compound, space group, case, method, remark, computed bandgap [eV], experiment
W2Pt2S3Se5, Pm, -, GFN1-xTB (tight binding), doubtful: it relaxed to a cell whose proportions differ from the given one's by over 8%, 0.00, -
antifluorite Mg2Ge, Fm-3m, -, GW (G₀W₀@PBEsol), -, 0.51, "band gap 0.54 eV (antifluorite, 298 K, indirect)"
Co4CuSe8, F-43m, -, PBEsol, -, 0.00, -
CoI3, C2/m, -, RS-DDH, -, 1.35, -
ordered PuAs0.75P0.25, Pm-3m, (001) in-plane biaxial strain of +0.5%, HSE06, -, 0.00, -
Fe9O10, P-1, -, MVS, not the ground state, 0.00, -
NbSe, P4/nmm, -, LDA (VWN), -, 0.00, -
Cd2Mg3Te5, I-4m2, -, r2SCANh, -, 2.65, -
Hf2Zr2TiO10, R3m, -, PBEsol, -, 2.01, -
TiC, P-6m2, same cell size and shape as MoC, HSE06, -, 0.00, -
YZn2Al, P63/mmc, same cell size and shape as YPd2Al, HSE06, -, 0.00, -
NaNCO, Cmcm, -, evGW0@r2SCAN, -, 8.64, -
cubic K2TeBr6, -, -, evGW@r2SCAN, -, 3.79, K2TeBr6 (P21/c): optical gap 2.17 eV (optical)
Ba2IrO6, Fm-3m, (110) in-plane biaxial strain of +4.5%, r2SCAN, -, 0.00, -
Cu2ZnGeTe4, I-42m, +1.12% shear strain between [001] and [100], r2SCAN, -, 0.00, -
LiGaSe2, P-4m2, -, r2SCAN0, -, 3.30, LiGaSe2 (Pna21): band gap 3.57 eV
BeCdSiO4, I-4, -, GW (G₀W₀@r2SCAN), -, 5.56, -
Sb2InSn, P4/mmm, "-3% biaxial strain in the (001) plane, other dimensions held", HISS, -, 0.00, -
Sc2TiO, P63/mmc, -, PBEsol, -, 0.00, -
NbFe2Co8, C2/m, +5.4% shear deformation between [010] and [100], HSE06, -, 0.00, -
La2TiZnAs2O2, P-4m2, -, PBEsol+DMFT, -, 0.00, -
ordered MoSe0.25Te1.75, P3m1, -, HSE06, -, 0.78, -
CoNiFe6, Cmmm, -, PBEsol, -, 0.00, -
Sc4TaP5, Immm, -, r2SCAN-L, -, 0.00, -
SrLaAgSe3, C2/m, (010) in-plane biaxial strain of -1.5%, HSEsol, -, 1.67, -
HgPbSe, P3m1, same cell size and shape as HgSnSe, PBEsol, -, 0.00, -
C26H12Br4FeO2S12, C2/c, "+2% biaxial strain in the (001) plane, other dimensions held", r2SCAN+D3(BJ), -, 0.00, -
Rh5Pt, Cmmm, -, HSEsol, -, 0.00, -
zinc-blende MgSe, F-43m, -, HSE06, -, 3.60, "band gap 4.05 eV (zinc blende, 300 K)"
YPdSb2, P4/nmm, -, HSE12, -, 0.00, -
Sr3Al2Sn4, C2/m, -, HSE06, -, 0.00, -
Li2CdGeSe2Te2, Fmm2, -, HSE06, -, 1.45, -